First-principles data

Task: estimate the r2SCAN meta-GGA result for VTiN2 (P63/mmc, hexagonal).
Answer: magnetic moment 0.00 μB/atom

Q: What does r2SCAN+rVV10 give for AgSrAs (P4/nmm, tetragonal)?
A: The formation energy from the elements is -0.84 eV/atom.

Task: estimate the r2SCAN meta-GGA result for a (11-22) slab of ThBe2N2 (P-3m1, trigonal).
Answer: surface energy per unit area 1.47 J/m²

Task: estimate the DFT (PBE) result for OsAl (Pm-3m).
Answer: volume 13.8 A^3/atom

Task: estimate the G0W0@r2SCAN result for TaLaO2F4 (I4/m, tetragonal).
Answer: calculated smallest vertical QP gap minus fundamental QP gap (G₀W₀ without e–h interaction) 0.32 eV

Task: estimate the r2SCAN meta-GGA result for TiSr2GeO6 (Fm-3m, cubic).
Answer: volume 11.4 A^3/atom

Q: What does r2SCAN meta-GGA give for AcSi2P2N7 (Pmn21, orthorhombic)?
A: The density is 5.24 g/cc and the cohesive energy Ec is 5.66 eV/atom.

Task: estimate the r2SCAN meta-GGA result for the (11-1) surface of LaThB2C2 (P2/m).
Answer: E_vac − EF 2.57 eV

Q: What does DFT (PBEsol) give for Er5Pt3 (P63/mcm) (compare: mixture) (remark: 4f levels left out)?
A: The PBEsol band gap is 0.00 eV.

Task: estimate the DFT (PBE) result for Rh5NbCsAs2 (P4/mmm, tetragonal).
Answer: density 8.20 g/cc, cohesive energy Ec 5.25 eV/atom and N(EF) 0.67 per eV per atom

Task: estimate the golden rule with model ε(q) on k·p from HSE with spin-orbit coupling, exact exchange interpolated by composition result for GaIn3As3Sb strained by −2%.
Answer: log₁₀ Cn (direct Auger) -26.46 cm⁶/s and log₁₀ C_hhe (direct) -26.16 cm⁶/s

Task: estimate the r2SCAN+rVV10 result for a (110) slab of Be2BO4H (P21, monoclinic).
Answer: surface energy per unit area 1.13 J/m²

Q: What does r2SCAN meta-GGA give for a (110) slab of TaON (P213, cubic)?
A: The VBM depth below vacuum is 6.50 eV.

Q: What does HSE06 hybrid DFT give for Ta2Zr2Ca3N8 (C2, monoclinic)?
A: The calculated bandgap is 2.12 eV.

Task: estimate the DFT code (PBEsol) result for Si: the Si(001) surface with 3 F added, structure ede219.
Answer: E − E_start -1.99 eV

Task: estimate the HSE06 hybrid DFT result for half-Heusler ZrNiSn (F-43m).
Answer: calculated Eg^dir 1.23 eV
When it is measured, the smallest direct gap is 1.0 eV (half-Heusler, single crystal, optical reflectivity with Kramers-Kronig analysis).

Task: estimate the r2SCAN meta-GGA result for Al2Ca3Si6 (P-3m1, trigonal).
Answer: density 2.44 g/cc, ΔE vs. competing phases 32 meV per atom, cohesive energy Ec 4.13 eV/atom and N(EF) 0.15 per eV per atom

Task: estimate the VASP (PBEsol with hybrid band edges) result for hexagonal 4H-SiC grown at T = 2075 °C (anion share 0.9) and doped to 10^20.2 cm⁻³ with aluminum and to 10^19.8 cm⁻³ with germanium.
Answer: log10 of the p-type carrier density in 1/cm³ 17.84, acceptor depth 0.354 eV, decimal logarithm of the compensation charge density in cm⁻³ 18.06 and supersaturation (μ − μ_sat) 0.00736 eV

Task: estimate the r2SCAN meta-GGA result for Os2La2Cl (P-6m2, hexagonal).
Answer: volume 26.6 A^3/atom

Q: What does DFT (PBEsol) give for Li2BeSiO4 (I-4)?
A: The magnetic moment is 0.00 μB/atom.

Task: estimate the the Bethe-Salpeter equation (on r2SCAN's bands) result for In(SeO4)(OH) (P-1) (gap: HSE06).
Answer: Eb^BSE (lowest singlet exciton) 0.874 eV, splitting between the lowest singlet and the lowest bright exciton 464 meV, first bright exciton's total oscillator strength 0.15 per nm³, f_osc (first bright exciton, optimal polarization) 0.5 per nm³ and exciton singlet–triplet splitting 378.6 meV

Task: estimate the r2SCAN meta-GGA result for MgCu2-type Pt2Ba.
Answer: density 13.74 g/cc, cohesive energy Ec 5.33 eV/atom and N(EF) 0.46 per eV per atom

Task: estimate the evGW0 result for Cd2P2O7 (C2/m, monoclinic).
Answer: calculated bandgap 6.32 eV

Q: What does DD-r2SCANH with spin-orbit coupling give for CaBiO2I (Cmcm)?
A: The Eg^dir − Eg (DD-r2SCANH) is 0.16 eV.

Q: What does r2SCAN meta-GGA give for Al3BO6 (P-1, triclinic)?
A: The volume is 8.2 A^3/atom.

Q: What does PBE with harmonic solubility and trapping give for H in a dilute Cu–Ti alloy (10 ppm Ti) at 260 °C?
A: The base-10 logarithm of the apparent Sieverts coefficient in mol/(m³ Pa^½) is -4.77.

Task: estimate the HSE06+D3 result for GaScO2 (R3m, rhombohedral).
Answer: calculated bandgap 1.62 eV

Task: estimate the r2SCAN meta-GGA result for Sn3CrTi4 (P-31m, trigonal).
Answer: maximum magnetic moment on an individual atom 2.72 Bohr magnetons, μ_0M_s 0.07 T, magnitude of the spin polarization at the Fermi level 31 % and energetic preference for ferromagnetism over the lowest-lying alternative ordering 17.5 meV per magnetic atom

Task: estimate the r2SCAN+rVV10 result for BaLi2I4 (Pnma, orthorhombic).
Answer: magnetic moment 0.00 μB/atom

Q: What does r2SCAN meta-GGA give for H|Si3|Br at −2.5% strain with 8×10¹² holes per cm²?
A: The Stark shift of the band gap is -58 meV.

Task: estimate the HSE06 hybrid DFT result for ZnCu2SiO4 (C2/c, monoclinic).
Answer: calculated bandgap 2.94 eV

Task: estimate the r2SCAN meta-GGA result for NbSnS2 (P3m1, trigonal).
Answer: volume 21.2 A^3/atom
Experiment gives NbSnS2 (P63/mmc) a volume of 20.78 Å³/atom (diffraction).